Simulation summary

tetragonal Nb8Rh23Ag (space group P4/mmm); DFT-r2SCAN; bulk modulus K 266 GPa
monoclinic Ca2Pd2Al (space group C2/c); DFT-r2SCAN; bulk modulus K 67 GPa
PdSi31B16P16 (space group C2); DFT-r2SCAN; bulk modulus K 125 GPa
orthorhombic La2Mo2O7 (space group Pnnm); r²SCAN+U; bulk modulus K 136 GPa
triclinic Al7VSi8O28 (space group P1); DFT-r2SCAN; bulk modulus K 142 GPa
CaPt2Zn4 (space group P42/mnm); DFT-PBEsol; bulk modulus K 106 GPa
triclinic Hg3Bi4Sb2 (space group P-1); r²SCAN+rVV10; bulk modulus K 26 GPa
CdIn2GeN4 (space group Pmn21); r²SCAN+rVV10; bulk modulus K 154 GPa
monoclinic HoMoO4Cl (space group C2/m); r²SCAN+rVV10; bulk modulus K 85 GPa
cubic Sr3ZnO (space group Pm-3m); DFT-r2SCAN; bulk modulus K 37 GPa
Ir3Ge4 (space group C2/m); DFT-r2SCAN; bulk modulus K 146 GPa
TbCu2Al3 (space group P6/mmm); DFT-r2SCAN; bulk modulus K 109 GPa
monoclinic CrBr2Cl (space group C2/m); r²SCAN+rVV10; bulk modulus K 21 GPa
tetragonal LiHfON (space group P4/mmm); r²SCAN+rVV10; bulk modulus K 223 GPa
L12 TiZn3, spin-unpolarized; DFT-r2SCAN; bulk modulus K 113 GPa
tetragonal ScPt5Ge (space group P4/mmm); DFT-r2SCAN; bulk modulus K 210 GPa
cubic antimony(III) oxide; DFT-r2SCAN; bulk modulus K 17 GPa [measured: bulk modulus 20 GPa (powder, X-ray diffraction in a diamond anvil cell)]
hexagonal TaMnSi (space group P-62m); DFT-r2SCAN; bulk modulus K 169 GPa
triclinic Cu8Mn7SnO16 (space group P-1); r²SCAN+U; bulk modulus K 130 GPa
triclinic Zr6ZnN (space group P-1); DFT-r2SCAN; bulk modulus K 107 GPa
Pd5GaP (space group P4/mmm); DFT-r2SCAN; bulk modulus K 181 GPa
rhombohedral GaSn6Te8 (space group R-3); r²SCAN+rVV10; bulk modulus K 26 GPa
orthorhombic Ti4CoN2 (space group Cmcm); DFT-r2SCAN; bulk modulus K 215 GPa
triclinic Y6Bi17IrO36 (space group P1); DFT-r2SCAN; bulk modulus K 54 GPa